Simulation summary

Formula, Symmetry, Case, Functional, Result, observed
TiAl, C2/m, -, PBEsol, unit cell dimension a 10.01 Å; lattice parameter b 2.930 Å; cell length c 4.747 Å; theoretical density 3.916 g/cm3; average nearest-neighbor distance 2.741 Å; lattice angle β of the conventional cell 114.3 deg, TiAl (P4/mmm): density 3.91 g/cm³
zabuyelite (Li2CO3), C2/c, -, MACE-MPA-0 (machine-learned potential), ΔHf -2.05 eV/atom, formation enthalpy -289.7 kcal/mol (298 K)
GeBiSb3Te7, P3m1, -, rev-vdW-DF2, unit cell dimension a 4.325 Å; cell length c 23.73 Å, -
ScGaAl2P4, P4/mmm, "neutral Ga-on-Sc antisite, under +3% of biaxial strain in the (001) plane, 32-atom cell", PBE, density of states within about 0.4 eV of the Fermi energy 0.310 states/eV per atom, -
InN, -, -, HSE06, calculated smallest valence-to-conduction band gap at the same k-point 0.563 eV, band gap 0.71 eV (10 K)
Rh2O3(II)-type Al2O3, -, "(010)-oriented surface, slab thickness = 9.6 Å", PBEsol, electron affinity 3.89 eV, Al2O3 (phase not stated): electron affinity 1.92 eV
Re2S3Se, Pm, "Bi substituting for Se, 1 in 4", PBE+D3(BJ), density of states within about 0.4 eV of the Fermi energy 0.313 states/eV per atom, -
Ca3Au, Pnma, "(010)-oriented surface, slab thickness = 9.7 Å", PET-OMat-S (machine-learned potential), γ_surf 0.38 J m-2, -
wurtzite ZnO, P63mc, "(10-10) surface, 11.2 Å film", LDA, electron affinity 5.04 eV, electron affinity 4.6 eV ((10-10) face)
Cd2HgZnTe4, P3m1, "substitutional bismuth impurity at the tellurium site (next to 3 Hg and 1 Zn), site fraction 1/16", r2SCAN, unit cell dimension a 4.538 Å; cell length c 15.13 Å; ⟨d⟩ from the doped site to its 4 NNs 2.785 Å; atomic volume change ΔΩ/Ω0 0.215 %, -
PbSn4Te5, I4/mmm, "neutral tin vacancy (site 1 of 2), supercell of 30 atoms", r2SCAN, average outward relaxation of the first-neighbor shell around the defect 0.026 Å; largest host-atom relaxation distance 0.182 Å, -
Li2InGaO4, P-3m1, -, PBEsol, hole effective mass mh* harmonically averaged over directions 1.451 mₑ, -
NbW3Se3S5, Pm, -, r2SCAN+D3(BJ), cell volume per atom 19.5 Å^3/atom, -
PtNiGe2, Pmc2_1, -, PBEsol, ΔHf -0.44 eV/atom, -
Ti2NF2Br, Pmmm, "substitutional tellurium impurity at the bromine site, Te doping level: 25%", PBEsol, unit cell dimension a 3.114 Å; lattice parameter b 3.905 Å; cell length c 7.046 Å; ⟨d⟩ from the doped site to its 4 NNs 2.690 Å; atomic volume change ΔΩ/Ω0 1.484 %, -
NaZnSb, P4/nmm, "substitutional copper impurity at the zinc site, site fraction 1/8", r2SCAN, substitution energy E_sub 0.31 eV, -